Within r2SCAN meta-GGA, Ge$_4$S$_2$SeTe [I$\bar{4}$m2] (at 2 GPa) is found to have a volume of 21.5 Å³/atom. Ba$_2$Te$_3$ [I4$_1$md] was studied in MACE-MPA-0 (machine-learned potential), where its volume equals 40.3 Å³/atom. Ni$_3$Cu$_3$Sn$_2$ [Pmm2] was studied in DFT (PBE), where its volume equals 13.7 Å³/atom. Within DFT (PBEsol), 4H-silicon carbide is found to have a volume of 10.3 Å³/atom. In experiments on SiC (51-layer polytype, R3m), the volume is 10.34 Å³/atom (diffraction). Within PET-OMat-S (machine-learned potential), CdIn$_2$GeO$_6$ [P$\bar{6}$m2] (at 16 GPa) is found to have a volume of 12.2 Å³/atom. Within DFT (PBE), WS$_3$ (tungsten trisulfide) [Pm$\bar{3}$m] is found to have a volume of 25.7 Å³/atom. TaW$_2$N$_3$ [P$\bar{6}$2c] (-1.2% biaxial strain in the (0001) plane) was studied in DFT (PBE), where its volume equals 10.3 Å³/atom. ordered K$_2$Se$_{0.25}$S$_{0.75}$ [Pm$\bar{3}$m] was studied in PBE+D3(BJ), where its volume equals 33.8 Å³/atom. Within DFT (PBEsol), Ga$_2$NAs [P3m1] is found to have a volume of 16.6 Å³/atom. CdTeO$_4$ (cadmium tellurate) [F$\bar{4}$3m] (at 1.5 GPa) was studied in DFT-LDA, where its volume equals 29.7 Å³/atom. Within PBE+D3, SiS$_2$ (silicon disulfide) [P6$_3$/mmc] is found to have a volume of 18.2 Å³/atom. Experimentally, SiS2 (I-42d) has a volume of 21.34 Å³/atom (diffraction). Pd2GeSi [Pmc21] (+1% uniaxial strain along [001]) was studied in MACE-MPA-0 (machine-learned potential), where its volume equals 15.6 Å³/atom. AgMgN [P6$_3$/mmc] was studied in DFT (PBE), where its volume equals 14.7 Å³/atom. Within DFT (PBEsol), ordered Sn$_{0.5}$Ge$_{0.5}$O$_2$ [I4$_1$md] (+3% biaxial strain in the (001) plane) is found to have a volume of 11.3 Å³/atom. Within DFT (PBE), HfFe$_5$Sn$_2$Ge$_2$ [Cm] is found to have a volume of 16.3 Å³/atom. Ni2CuAg [Amm2] was studied in DFT (PBEsol), where its volume equals 12.2 Å³/atom.